According to DFT-PBE, In$_{2}$Ag (I4/mmm, #139) (under 0.5 GPa pressure) has a cell parameter a of 3.274 Å, a cell parameter along the c axis of 12.84 Å, a calculated density of 8.147 g cm⁻³, a mean nearest-neighbour (NN) spacing of 3.047 Å, a minimum first-shell distance around In of 3.047 Å and a d$_{max}$ from In to its first coordination shell of 3.375 Å. As measured, YOF (P4/nmm) has a = 3.91, c = 5.431 Å. As measured, YOF (rhombohedral, R-3m) has a density of 5.23 g/cm³ (powder, X-ray density, X-ray diffraction). At the DFT-r2SCAN level, tetragonal YOF (P4/nmm, #129) shows a cell parameter a of 3.834 Å, a cell parameter along the c axis of 5.450 Å, a calculated density of 5.137 g cm⁻³, a mean nearest-neighbour (NN) spacing of 2.318 Å and a shortest Y–X distance (X any atom) of 2.236 Å. According to DFT-PBEsol, CoNaCl$_{3}$ (Cmcm, #63) ((001)-plane biaxial strain: +1.6%) has a cell parameter a of 3.614 Å, a cell length b of 12.24 Å, a cell parameter along the c axis of 8.855 Å, a calculated density of 3.193 g cm⁻³, a mean nearest-neighbour (NN) spacing of 2.487 Å and a minimum first-shell distance around Na of 2.818 Å. According to DFT-PBEsol, Al$_{2}$NP (P3m1, #156) has a cell parameter a of 3.460 Å, a cell parameter along the c axis of 5.765 Å, a calculated density of 2.750 g cm⁻³, a mean nearest-neighbour (NN) spacing of 2.025 Å, a minimum first-shell distance around P of 2.247 Å and a d$_{max}$ from P to its first coordination shell of 2.359 Å.